Relaxed structures from a DFT study of ZnSe (F-43m) with As on 1.56% of the Se sites (3.4×10²⁰ cm⁻³); periodic array of neutral dopants, at the undoped r2SCAN lattice

They can include metastable forms, forms that only their symmetry keeps from distorting, and reference structures, such as a clean host or a free molecule. Many lattices were held, and may come from another functional.

A doped cell (1 As, 63 Se and 64 Zn atoms), relaxed in r2SCAN on the undoped crystal's lattice:
128
Lattice="0 11.333 11.333 11.333 0 11.333 11.333 11.333 0" pbc="T T T"
Zn 2.833 2.832 0
Zn 5.667 5.666 0
Zn 8.501 8.5 0
Zn 11.333 11.333 0.008
Se 1.421 1.422 1.413
Se 4.25 4.25 1.416
Se 7.083 7.083 1.416
Se 9.911 9.912 1.413
Zn 5.665 2.832 2.834
Zn 2.833 5.666 2.834
Zn 8.501 5.668 2.834
Zn 5.667 8.5 2.834
Zn 11.333 8.508 2.833
Zn 14.158 11.333 2.833
Zn 8.537 11.37 2.871
Zn 11.296 14.129 2.871
Se 4.247 1.417 4.25
Se 1.421 4.254 4.244
Se 7.083 4.25 4.25
Se 9.916 7.086 4.25
Se 7.079 9.912 4.244
As 9.916 12.75 4.25
Se 4.25 7.083 4.251
Se 12.754 9.912 4.255
Zn 11.296 11.37 5.629
Zn 8.537 14.129 5.629
Zn 5.665 0.001 5.666
Zn 8.499 2.834 5.667
Zn 5.666 5.667 5.667
Zn 11.332 5.668 5.666
Zn 2.833 8.5 5.667
Zn 8.5 8.508 5.666
Zn 14.166 8.5 5.666
Zn 5.675 11.333 5.666
Zn 14.158 14.166 5.666
Zn 11.333 16.991 5.666
Se 7.083 1.416 7.083
Se 4.25 4.25 7.083
Se 9.917 4.25 7.083
Se 1.417 7.083 7.083
Se 7.083 7.083 7.083
Se 12.75 7.083 7.083
Se 4.25 9.916 7.083
Se 9.922 9.912 7.087
Se 15.583 9.916 7.083
Se 12.754 12.744 7.087
Se 7.079 12.755 7.087
Se 9.911 15.587 7.087
Zn 8.501 0.001 8.501
Zn 5.666 2.834 8.5
Zn 11.332 2.832 8.501
Zn 2.833 5.666 8.5
Zn 8.499 5.667 8.5
Zn 14.166 5.666 8.499
Zn 0.001 8.5 8.5
Zn 5.667 8.5 8.5
Zn 11.332 8.5 8.5
Zn 17 8.5 8.499
Zn 2.833 11.332 8.5
Zn 8.5 11.333 8.492
Zn 14.166 11.334 8.5
Zn 5.667 14.165 8.5
Zn 11.333 14.166 8.492
Zn 8.501 17 8.5
Se 9.916 1.417 9.92
Se 7.083 4.25 9.917
Se 12.75 4.25 9.916
Se 4.25 7.083 9.916
Se 9.915 7.083 9.916
Se 15.583 7.083 9.916
Se 1.417 9.916 9.917
Se 7.083 9.916 9.916
Se 12.75 9.916 9.917
Se 18.416 9.916 9.916
Se 4.25 12.749 9.916
Se 9.916 12.75 9.913
Se 15.583 12.751 9.916
Se 7.083 15.583 9.917
Se 12.75 15.583 9.916
Se 9.917 18.416 9.916
Zn 5.667 5.666 11.333
Zn 11.332 5.666 11.333
Zn 2.833 8.5 11.333
Zn 8.499 8.5 11.333
Zn 14.166 8.5 11.333
Zn 5.666 11.332 11.333
Zn 11.332 11.334 11.332
Zn 17 11.334 11.333
Zn 8.501 14.165 11.332
Zn 14.166 14.167 11.333
Zn 19.833 14.166 11.341
Zn 11.334 17 11.333
Se 9.922 4.254 12.746
Se 7.083 7.083 12.75
Se 12.75 7.083 12.749
Se 4.25 9.916 12.75
Se 9.917 9.916 12.749
Se 15.583 9.916 12.749
Se 7.083 12.75 12.749
Se 12.75 12.749 12.749
Se 18.412 12.744 12.746
Se 9.916 15.583 12.749
Se 15.583 15.583 12.75
Se 12.75 18.416 12.75
Zn 5.666 8.5 14.166
Zn 11.332 8.499 14.167
Zn 8.499 11.333 14.166
Zn 14.168 11.334 14.167
Zn 11.333 14.167 14.166
Zn 17.008 14.166 14.166
Zn 14.166 17 14.166
Zn 19.833 16.991 14.166
Se 9.916 7.08 15.583
Se 7.083 9.916 15.583
Se 12.75 9.916 15.583
Se 9.916 12.75 15.583
Se 15.586 12.75 15.583
Se 12.75 15.583 15.583
Se 18.412 15.587 15.588
Se 15.583 18.416 15.582
Zn 8.501 8.499 16.999
Zn 11.333 11.333 17
Zn 14.168 14.165 16.999
Zn 17 17 16.999
Se 9.916 9.916 18.416
Se 12.75 12.75 18.416
Se 15.583 15.583 18.416
Se 18.416 18.416 18.416
